Computed values

Within GGA-PBEsol, S incorporated on the O sublattice (S_O) (next to 1 Ta) in monoclinic Ta2VO6 (space group C2/m) (1 out of 24) is found to have a total magnetization of the cell of 12 μ_B and a largest single-site spin moment (m_max) of 2.211 μ_B. hexagonal Co3Ni3Cu (space group P6_3/m) was studied in r²SCAN, where its unit cell dimension a equals 6.568 Å, its c lattice constant equals 4.031 Å, its theoretical density equals 9.183 g/cm^3, its mean nearest-neighbor separation equals 2.459 Å and its minimum nearest-neighbour distance equals 2.453 Å. Mo incorporated on the Zr sublattice (Mo_Zr) (14-fold site) in orthorhombic Zr5Si3 (space group Fmmm) (1 out of 20) was studied in TM, where its density of states within about 0.4 eV of the Fermi energy equals 0.895 states/eV per atom. Within SevenNet-0 (machine-learned potential), the tetragonal RbAgI2 (100) surface (space group I-4m2) (slab thickness = 6.7 Å) (remark: doubtful: the cell's symmetry or starting geometry may have kept it from a lower structure) is found to have a specific surface energy of 0.2 J/m2. tetragonal Cr12Ga2Sn (space group I4/m) was studied in LDA (remark: doubtful: it includes the strain energy of another functional's geometry), where its formation enthalpy equals 0.1 eV atom⁻¹. monoclinic K16BC15 (space group P2) was studied in MS0, where its largest single-site spin moment (m_max) equals 0.309 μ_B. Within r²SCAN, orthorhombic Ta2CoIrGe2 (space group Pmc2_1) is found to have a formation enthalpy of -0.4 eV atom⁻¹. Within GGA-PBEsol, monoclinic ZrTiO4 (space group P2/c) is found to have a calculated Eg^dir of 3.318 eV. In experiments on ZrTiO4 (alloy, Pbcn), the band gap is 3.65 eV (diffuse reflectance at room temperature). Within N12, the monoclinic Ti3Nb2C4 (001) surface (space group C2/m) (slab thickness = 13.1 Å) is found to have a density of states within about 0.2 eV of the Fermi energy of 0.565 states/eV per atom. the tetragonal Co4PdAl5 (110) surface (space group P4/mmm) (slab thickness = 6.0 Å) was studied in r²SCAN (remark: doubtful), where its work function φ equals 4.9 eV. A neutral vacancy on the Te sublattice (V_Te) (site 2 of 2) in monoclinic Sc2Te3 (space group C2/m) (calculated in a cell of 30 atoms) was studied in GGA-PBEsol, where its density of states within about 0.4 eV of the Fermi energy equals 0.400 states/eV per atom. Ga substituting for Zn (4-fold site) in Sr3Pt4Zn4 (space group C2/m) (1 in 12) was studied in r²SCAN, where its unit cell dimension a equals 6.085 Å, its length of lattice vector b equals 25.96 Å, its c lattice constant equals 4.309 Å, its average distance from the impurity site to the 4 nearest atoms equals 2.521 Å and its volumetric strain based on volume per atom equals 0.110 %.